First-principles data

When Nb3V2N5 (space group Amm2) (+2% biaxial strain in the (100) plane) is calculated with DFT-PBEsol, the atomic volume is 10 Å^3/atom.

We ran DFT-PBE on rutile NbO2 (space group P42/mnm) and found that its atomic volume is 12 Å^3/atom. When NbO2 (I41/a) is measured, the volume is 11.72 Å³/atom (diffraction).

We ran DFT (LDA) on Hg4TeO7 (space group F-43m) and found that its atomic volume is 17 Å^3/atom.

When ordered BaZr0.5Ti0.5O3 (space group Amm2) (+3% biaxial strain in the (001) plane) is calculated with PET-OMat-S (machine-learned potential), the atomic volume is 15 Å^3/atom.

When ordered Ga0.5Al0.5P (space group Cm) is calculated with DFT-PBEsol, the atomic volume is 20 Å^3/atom.

We ran DFT-PBE on LiSr2CBr (space group P4/mmm) and found that its atomic volume is 25 Å^3/atom.

We ran DFT (r2SCAN) on TiPtSi (space group F-43m) and found that its atomic volume is 17 Å^3/atom.

When ScIn2GaO6 (space group P-6m2) (at 2 GPa) is calculated with PET-OMat-S (machine-learned potential), the atomic volume is 12 Å^3/atom.

We ran DFT (r2SCAN) on Pb2HfSnO6 (space group P4/mmm) (at 5 GPa) and found that its atomic volume is 13 Å^3/atom.

We ran DFT (r2SCAN) on ordered HgS0.5Te0.5 (space group P-4m2) (-1% biaxial strain in the (001) plane) and found that its atomic volume is 30 Å^3/atom.

When B2 LaMg (space group Pm-3m) is calculated with RPBE, the atomic volume is 32 Å^3/atom. In the lab, it shows a volume of 31.17 Å³/atom (diffraction).

We ran EAM (force field) on Cr3Si-type Mo3Pt (-1% biaxial strain in the (111) plane) and found that its atomic volume is 16 Å^3/atom. Experiment gives unstrained Mo3Pt (Pm-3n) a volume of 15.50 Å³/atom (diffraction).

When TaNb2C3 (space group P-6m2) is calculated with PET-OMAD-S (machine-learned potential), the atomic volume is 11 Å^3/atom.

When WTi3Si3Ge (space group Pm) is calculated with DFT-PBE, the atomic volume is 15 Å^3/atom.

We ran MACE-MPA-0 (machine-learned potential) on ordered In0.5Al1.5O3 (space group R32) (R3 order with 38% unlike pairs) and found that its atomic volume is 10 Å^3/atom.

We ran DFT-PBEsol on KYCo2O6 (space group P4/mmm) and found that its atomic volume is 10 Å^3/atom.

We ran PBE+U on K2TaBiO6 (space group Fm-3m) and found that its atomic volume is 14 Å^3/atom.

When ordered Mg0.625Hg0.375S0.5Se0.5 (space group R3m) (-3% biaxial strain in the (0001) plane) is calculated with PET-OMAD-S (machine-learned potential), the atomic volume is 24 Å^3/atom.

When ordered Hf0.5Ti0.5O2 (space group P21/c) (-2% uniaxial strain along [100]) is calculated with PET-MAD-S 1.6 (machine-learned potential), the atomic volume is 11 Å^3/atom.

When NaFeNb2O6 (space group P4/mmm) is calculated with DFT-PBE, the atomic volume is 13 Å^3/atom.

When sillimanite (Al2SiO5) (-1.5% biaxial strain in the (100) plane) is calculated with rigid-ion Morse (force field), the atomic volume is 10 Å^3/atom. Experimentally, unstrained Al2SiO5 (Pnma) has a volume of 10.35 Å³/atom (diffraction).

We ran DFT-PBE on InBi (space group P63/mmc) and found that its atomic volume is 32 Å^3/atom. As measured, InBi (P4/nmm) has a volume of 29.88 Å³/atom (diffraction).

When In2NP (space group R3m) is calculated with PET-OMAD-S (machine-learned potential), the atomic volume is 20 Å^3/atom.

When Sc5GaN6 (space group P4/mmm) (-2% biaxial strain in the (001) plane) is calculated with DFT-PBEsol, the atomic volume is 11 Å^3/atom.

When Fe2PtPd (space group P4/mmm) (spins ferromagnetic) is calculated with DFT-PBE, the atomic volume is 14 Å^3/atom.

When ReSSe (space group P63mc) is calculated with PBE+D3(BJ), the atomic volume is 18 Å^3/atom.

We ran vdW-DF-cx on hexagonal BN (-1% uniaxial strain along [1-100]) and found that its atomic volume is 9 Å^3/atom. Experimentally, unstrained BN (P63/mmc) has a volume of 9.04 Å³/atom (diffraction).

We ran CHGNet 0.3.0+D3(BJ) (machine-learned potential) on ordered Hf0.5Zr0.5SiO4 (space group Pm) and found that its atomic volume is 11 Å^3/atom.

We ran DFT-PBEsol on Mg2AsI (space group P3m1) (-1.5% biaxial strain in the (10-10) plane) and found that its atomic volume is 26 Å^3/atom.

We ran SevenNet-l3i5 (machine-learned potential) on InB5N6 (space group P3m1) and found that its atomic volume is 7 Å^3/atom.

When ordered Ni2Ge0.5Si0.5 (space group P-6m2) is calculated with DFT-PBE, the atomic volume is 11 Å^3/atom.

We ran DFT (LDA) on CoNiGeSi (space group Pmm2) and found that its atomic volume is 12 Å^3/atom.